{"formula": "orthorhombic Cu2Se4SiZn", "xc": "HLE16", "calculated widest DOS gap near the Fermi level E_F [eV]": 1.481, "calculated gap between the highest occupied and lowest unoccupied levels [eV]": 1.481, "lab value": "band gap 2.2 eV (wurtz-stannite, indirect, E parallel to c, extrapolated to 0 K)"}
{"formula": "Ga4In2SeTe5", "case": "2D form", "xc": "HSE12", "calculated widest DOS gap near the Fermi level E_F [eV]": 2.444, "calculated gap between the highest occupied and lowest unoccupied levels [eV]": 2.444}
{"formula": "BaI6SrTl2", "sg": "R3", "case": "Te substitutional on I (site 1 of 2), 8.33% Te doping", "xc": "HISS", "calculated widest DOS gap near the Fermi level E_F [eV]": 2.720, "calculated gap between the highest occupied and lowest unoccupied levels [eV]": 1.203, "net spin magnetisation per cell [μB]": 1, "maximum site-projected spin moment [μB]": 0.545}
{"formula": "Cd5HgS2Se4", "sg": "P3", "case": "Ag substitutional on Cd (next to 1 S and 3 Se), 1 of 15 replaced", "xc": "DD-PBE0", "calculated widest DOS gap near the Fermi level E_F [eV]": 0.691, "maximum site-projected spin moment [μB]": 0.105}
{"formula": "perovskite CdO3Sn", "case": "Se substitutional on O (3-fold site), 4.17% Se doping", "xc": "r2SCAN+D3(BJ)", "calculated widest DOS gap near the Fermi level E_F [eV]": 0.965, "calculated gap between the highest occupied and lowest unoccupied levels [eV]": 0.965, "lab value": "undoped CdO3Sn (Pnma): band gap 3.0 eV (powder)"}
{"formula": "Cd3STe2", "sg": "Imm2", "case": "Cl substituting for S, 1 in 5", "xc": "HSE", "calculated widest DOS gap near the Fermi level E_F [eV]": 1.315, "calculated gap between the highest occupied and lowest unoccupied levels [eV]": 0.000}
{"formula": "hexagonal GaTe", "sg": "P63/mmc", "case": "Ge substituting for Te, 1 in 16", "xc": "DD-RSH-CAM", "calculated widest DOS gap near the Fermi level E_F [eV]": 0.993, "calculated gap between the highest occupied and lowest unoccupied levels [eV]": 0.993, "lab value": "GaTe (P63/mmc): smallest direct gap 1.45 eV (film, optical transmission)"}
{"formula": "GaNOZn", "sg": "Pca2_1", "case": "Se substitutional on N, 1 of 8 replaced", "xc": "HSE", "calculated widest DOS gap near the Fermi level E_F [eV]": 2.237, "calculated gap between the highest occupied and lowest unoccupied levels [eV]": 0.000}
{"formula": "rhombohedral perovskite GaLaO3", "xc": "HSE", "calculated widest DOS gap near the Fermi level E_F [eV]": 5.570, "calculated gap between the highest occupied and lowest unoccupied levels [eV]": 5.570, "lab value": "GaLaO3 (Pnma): band gap 4.4 eV"}
{"formula": "K2NaRhH6", "sg": "P-3m1", "xc": "HSE", "calculated widest DOS gap near the Fermi level E_F [eV]": 4.473, "calculated gap between the highest occupied and lowest unoccupied levels [eV]": 4.473}
{"formula": "Mg2Pb2S3Se", "sg": "Pm", "case": "neutral Se on the S site (site 3 of 3), 32-site supercell", "xc": "HISS", "calculated widest DOS gap near the Fermi level E_F [eV]": 1.424, "calculated gap between the highest occupied and lowest unoccupied levels [eV]": 1.424}
{"formula": "AuAgS4", "sg": "P2/c", "xc": "HSE", "calculated widest DOS gap near the Fermi level E_F [eV]": 1.043, "calculated gap between the highest occupied and lowest unoccupied levels [eV]": 1.043}
{"formula": "Cd3Mg2Se6Zn", "sg": "Cm", "case": "Al substitutional on Cd (site 2 of 3), 1 of 9 replaced", "xc": "LDA", "calculated widest DOS gap near the Fermi level E_F [eV]": 0.997, "calculated gap between the highest occupied and lowest unoccupied levels [eV]": 0.000}
{"formula": "N2O6Pd", "case": "2D form", "xc": "HISS", "calculated widest DOS gap near the Fermi level E_F [eV]": 4.796, "calculated gap between the highest occupied and lowest unoccupied levels [eV]": 4.796}
{"formula": "Cd4CsP3", "sg": "P4/mmm", "case": "Ge substitutional on P (4-fold site), 1 of 12 replaced", "xc": "r²SCAN", "remark": "doubtful", "calculated widest DOS gap near the Fermi level E_F [eV]": 0.662}
{"formula": "O4VZr", "sg": "C2/m", "xc": "r²SCAN", "remark": "doubtful", "calculated widest DOS gap near the Fermi level E_F [eV]": 1.755}
{"formula": "BaP2S8Ti", "sg": "P-3", "xc": "EV93", "calculated widest DOS gap near the Fermi level E_F [eV]": 0.932, "calculated gap between the highest occupied and lowest unoccupied levels [eV]": 0.932}
{"formula": "GeHf2O8Sn", "sg": "C2/m", "case": "neutral vacancy on the O sublattice (next to 1 Ge and 2 Hf), 36-site supercell", "xc": "HSE", "calculated widest DOS gap near the Fermi level E_F [eV]": 2.973, "calculated gap between the highest occupied and lowest unoccupied levels [eV]": 2.973}
{"formula": "Ta2O5", "sg": "Pmmn", "case": "Cr substituting for Ta, 12.5% Cr", "xc": "HSE", "calculated widest DOS gap near the Fermi level E_F [eV]": 2.301, "calculated gap between the highest occupied and lowest unoccupied levels [eV]": 2.301, "net spin magnetisation per cell [μB]": 1, "lab value": "undoped Ta2O5 (phase not stated): band gap 3.9 eV"}
{"formula": "CdHgTe5Zn3", "sg": "R3m", "xc": "rev-vdW-DF2", "calculated widest DOS gap near the Fermi level E_F [eV]": 0.201, "calculated gap between the highest occupied and lowest unoccupied levels [eV]": 0.201}
{"formula": "Ruddlesden-Popper Ba2O4Zr", "case": "Si substitutional on O (next to 1 Zr), 1 of 20 replaced", "xc": "HSE", "calculated widest DOS gap near the Fermi level E_F [eV]": 1.635, "calculated gap between the highest occupied and lowest unoccupied levels [eV]": 0.000, "net spin magnetisation per cell [μB]": 2, "maximum site-projected spin moment [μB]": 0.959}
{"formula": "Cd5Zn2Se3Te4", "sg": "P1", "case": "neutral F interstitial, 28-atom cell", "xc": "vdW-DF3-opt1", "calculated widest DOS gap near the Fermi level E_F [eV]": 0.640, "calculated gap between the highest occupied and lowest unoccupied levels [eV]": 0.000}
{"formula": "Sn5O6", "sg": "P21/c", "case": "N substituting for O (site 3 of 3), 4.17% N", "xc": "HSE12s", "remark": "doubtful: a hybrid seldom loses a moment, so this one has probably kept a false state from its start", "calculated widest DOS gap near the Fermi level E_F [eV]": 1.657, "calculated gap between the highest occupied and lowest unoccupied levels [eV]": 0.000, "net spin magnetisation per cell [μB]": 0.000, "maximum site-projected spin moment [μB]": 0.000}
{"formula": "In4S3Te", "sg": "Pm", "xc": "HSE", "remark": "doubtful: the k-points may have missed a band edge, or a crossing of bands", "calculated widest DOS gap near the Fermi level E_F [eV]": 1.894, "calculated gap between the highest occupied and lowest unoccupied levels [eV]": 1.894}
{"formula": "Al5As5GaSb", "sg": "Pm", "case": "Se substitutional on As (site 5 of 5), 1 of 20 replaced", "xc": "TASK", "calculated widest DOS gap near the Fermi level E_F [eV]": 1.619, "calculated gap between the highest occupied and lowest unoccupied levels [eV]": 0.000}
{"formula": "Ba2MnWO6", "sg": "I4/mmm", "xc": "PBE0", "remark": "not the ground state; doubtful", "calculated widest DOS gap near the Fermi level E_F [eV]": 2.654}
{"formula": "HfTiGe2O8", "sg": "Imm2", "case": "neutral Ge vacancy (site 1 of 2), 24-atom cell", "xc": "AM05", "remark": "doubtful: the moment doesn't fit the electron count, so bands are partly filled on this k-mesh", "calculated widest DOS gap near the Fermi level E_F [eV]": 1.293, "calculated gap between the highest occupied and lowest unoccupied levels [eV]": 0.000}
{"formula": "Co2O4Zn", "sg": "I4_1/amd", "xc": "r2SCAN0", "calculated widest DOS gap near the Fermi level E_F [eV]": 5.245, "calculated gap between the highest occupied and lowest unoccupied levels [eV]": 5.245, "lab value": "Co2O4Zn (Fd-3m): band gap 1.3 eV (film, x-ray photoemission and absorption with optical spectroscopy)"}
{"formula": "CdMg2Te4Zn", "sg": "Amm2", "case": "Cu substitutional on Cd, 1 of 4 replaced", "xc": "HSE", "calculated widest DOS gap near the Fermi level E_F [eV]": 1.933, "calculated gap between the highest occupied and lowest unoccupied levels [eV]": 0.000, "net spin magnetisation per cell [μB]": 1, "maximum site-projected spin moment [μB]": 0.183}
{"formula": "CdMgTe4Zn2", "sg": "I-4", "case": "neutral vacancy on the Cd sublattice, 40-site supercell", "xc": "HSE", "remark": "doubtful: the k-mesh, or the interpolation on it, may be too coarse", "calculated widest DOS gap near the Fermi level E_F [eV]": 2.115}
{"formula": "MgO4Zn3", "sg": "Cc", "case": "Cu substitutional on Zn (site 3 of 3), 1 of 12 replaced", "xc": "HSE", "remark": "doubtful", "calculated widest DOS gap near the Fermi level E_F [eV]": 2.912, "lab value": "MgO4Zn3 (alloy, P63mc): band gap 3.83 eV (film, optical absorption)"}
{"formula": "GeSi3", "sg": "P-4m2", "case": "P substituting for Si (site 3 of 4), 1 in 24", "xc": "HSE", "calculated widest DOS gap near the Fermi level E_F [eV]": 0.693, "calculated gap between the highest occupied and lowest unoccupied levels [eV]": 0.000}